Li₂LaIn in Fm-3m, #225, same cell size and shape as Li₂MgIn by PBEsol+D3(BJ) → near-Fermi-level density of states (DOS, window half-width ≈ 0.2 eV) 0.209 states/eV per atom, average Fermi velocity 4.047 10⁵ m/s
Pt₃Te₂, isolated sheet, under an in-plane biaxial strain of -1% by PBEsol+SOC (remark: doubtful) → near-Fermi-level density of states (DOS, window half-width ≈ 0.2 eV) 0.374 states/eV per atom
ZrTaN₂ in P-3m1, #164 by DFT-PBE → near-Fermi-level density of states (DOS, window half-width ≈ 0.2 eV) 0.435 states/eV per atom, average Fermi velocity 4.820 10⁵ m/s, modulus of rigidity (Hill average) 179.1 GPa, isotropic Young's modulus in the Voigt–Reuss–Hill (VRH) scheme 438.6 GPa, elastic constant C11 486.4 GPa, elastic constant C12 131.8 GPa
ordered Ta₀.₅Nb₀.₅P in P-6, #174 by DFT-PBEsol → near-Fermi-level density of states (DOS, window half-width ≈ 0.4 eV) 0.398 states/eV per atom
ordered Sn₀.₂₅Ge₀.₅Si₀.₂₅O₂ in C2/m, #12, (001) in-plane biaxial strain of +0.5% by MS2 → direction-averaged hole mass mh (harmonic mean) 1.410 m_e
fluorite-type cobalt disilicide, (001) in-plane biaxial strain of -2% by RPBE (remark: without LO-TO splitting) → highest-frequency Γ mode without LO–TO splitting 352 1/cm
ordered Ta₀.₇₅Nb₀.₂₅C in C2/m, #12, (001) in-plane biaxial strain of +2% by DFT-r2SCAN → longest center-to-vertex distance in the Ta coordination polyhedron 2.270 Å, out-of-plane strain ε⊥ for the (001) orientation -1.078 %
ordered W₀.₈Mo₀.₂ in C2/m, #12, (100) in-plane biaxial strain of +1.6% by EAM (force field) → volume 16.2 Å^3/atom
ordered Ge₀.₂₅Si₀.₇₅O₂ in C2/m, #12, (100) in-plane biaxial strain of -1% by DFT-PBEsol → electron effective mass 0.46 m_e
CdCu₃S₂Se₂ in P3m1, #156 by PET-OMAD-S (machine-learned potential) → volume 20.1 Å^3/atom
K₆ZnS₄ in P6₃mc, #186, +1.5% uniaxial deformation along [11-20] by HSE06@PBE → computed minimum vertical band gap 3.011 eV
MgHg4S5 in R3m by MACE-MPA-0 (machine-learned potential) → heat of formation -0.39 eV/atom
ordered Ba₀.₅Sr₀.₅TaO₃ in Amm2, #38, +2.4% uniaxial deformation along [100] by DFT-PBEsol (remark: doubtful: it includes the strain energy of another functional's geometry) → total energy per atom referenced to zero strain 9.430 meV atom⁻¹
ZrWSn2S4 in P-6m2, +1.5% biaxial strain in the (0001) plane by rev-vdW-DF2 → volume 22.6 Å^3/atom
ordered Sn₀.₂₅Si₀.₂₅Ge₀.₅ in P3m1, #156, ε = +2.4% along [11-20], all other strain components zero by PET-MAD-S 1.6+D3(BJ) (machine-learned potential) → minimum optical phonon frequency ω_min at the Γ point (imaginary modes negative) 42.40 1/cm
Sr₂TiNbO₆ in P4/mmm, #123, +1.5% uniaxial deformation along [100] by DFT-r2SCAN → computed band gap Eg 0.00 eV
quartz (silicon dioxide) in P3₂21, #154, (0001) in-plane biaxial strain of -0.5% by non-SCC DFTB (tight binding) → total energy per atom referenced to zero strain 0.148 meV atom⁻¹, mean in-plane stress σ∥ (positive = tensile) -0.379 GPa
cubic lead hafnium oxide, optimization started from an orthorhombic Pmmm cell by vdW-DF-cx → heat of formation -2.76 eV/atom
AuCu3-type YTl₃ by WC → average Fermi velocity 7.200 10⁵ m/s
ilmenite-type zinc tin trioxide, (0001) in-plane biaxial strain of +1% by DFT (LDA) → computed minimum vertical band gap 1.331 eV; vs experimental value: unstrained ZnSnO3 (R-3): band gap 3.7 eV (powder, optical absorption)
MgLi in Pm-3m, #221, same cell size and shape as MgAg by MACE-MPA-0 (machine-learned potential) → B0 31 GPa
La₃Mn₃Sn₄ in Fdd2, #43 by DFT-PBE → volume 26.0 Å^3/atom
ZrSi₂O₆ in C222, #21, (001) in-plane biaxial strain of +1.5% by DFT-PBE → length of lattice vector a 5.289 Å, cell parameter along the b axis 10.12 Å, unit-cell parameter c 5.924 Å, calculated density 2.548 g/cm^3, average nearest-neighbour interatomic distance 1.671 Å, minimum first-shell distance around O 1.633 Å
normal spinel magnesium orthostannate by DFT-r2SCAN (remark: without LO-TO splitting) → highest-frequency Γ mode without LO–TO splitting 729 1/cm
Na₃SI in Pm-3m, #221, initial space group: Pm-3m by DFT-HSE06 → computed minimum vertical band gap 3.475 eV
ordered Ga₁.₅Al₀.₅O₃ in Cm, #8, shear strain of +2.25% between the [100] and [010] directions by PBE+D3 → electron effective mass 0.27 m_e
B₃Al₂Sb₅ in I-4m2, #119, (001) in-plane biaxial strain of +1% by r2SCAN0 → computed band gap Eg 1.40 eV
CsCl-type LiHg in Pm-3m, #221, +0.75% uniaxial deformation along [110] by DFT-PBE → near-Fermi-level density of states (DOS, window half-width ≈ 0.2 eV) 0.298 states/eV per atom, average Fermi velocity 12.05 10⁵ m/s, total energy per atom referenced to zero strain 0.166 meV atom⁻¹, σ (uniaxial, tension positive) 0.361 GPa
ordered In₀.₅Al₀.₂₅Ga₀.₂₅As₀.₂₅Sb₀.₇₅ in Amm2, #38, shear strain of +3.6% between the [001] and [010] directions by DFT (LDA) → total energy per atom referenced to zero strain 4.095 meV atom⁻¹, τ_shear 1.216 GPa
BaVO₂S in P4/mmm, #123 by CHGNet 0.3.0 (machine-learned potential) → B0 89 GPa
ordered Hg₀.₅Zn₀.₅S in P3m1, #156 by DFT (LDA) → B0 72 GPa
ordered Ga₀.₅Al₀.₅P₀.₅Sb₀.₅ in Pmm2, #25, (010) in-plane biaxial strain of +2% by PET-OMat-S+D3(BJ) (machine-learned potential) (remark: without LO-TO splitting) → highest-frequency Γ mode without LO–TO splitting 395 1/cm